Formula	Space group	Theory	Remark	Calculated Eg [eV]	experiment
hexagonal Sr4Nb2O9	P63/m, #176	G0W0 with spin-orbit coupling	-	6.29	-
triclinic TeSeBr	P-1, #2	HSE06	-	0.23	-
trigonal MoTeS	P-3m1, #164	r2SCAN+rVV10	-	0.16	-
orthorhombic Al2SiO4F2	Pnma, #62	HSE06	-	8.07	-
rhombohedral Lu2GeTe	R-3m, #166	HSE06	-	0.00	-
CeMn4Al8	I4/mmm	r2SCAN	-	0.00	-
cubic Li2BiNi3O8	P4332, #212	r2SCAN+U	-	0.38	-
rhombohedral RbPrO2	R-3m, #166	an optimally tuned hybrid	4f levels left out	5.61	-
orthorhombic CaY2BeO5	Pna21, #33	PBE0	-	6.52	-
Rh2O3	R-3c	HSE06	-	2.53	band gap 1.4 eV (I)
tetragonal CuGa2AsTe2	I-4m2, #119	HSE06	-	0.86	-
triclinic Hg3CrO6	P-1, #2	HSE06	-	2.48	-
monoclinic CaSnI4	P2/m, #10	HSE06	-	3.08	-
rhombohedral CdGaSbTe	R3m, #160	HSE06	-	0.67	-
monoclinic Ge(SeO3)2	P21/c, #14	r2SCAN	-	4.67	band gap 5.27 eV (powder, optical diffuse reflectance)
orthorhombic SrHg2Se2S	Cmc21, #36	DD-r2SCANH with spin-orbit coupling	-	1.84	-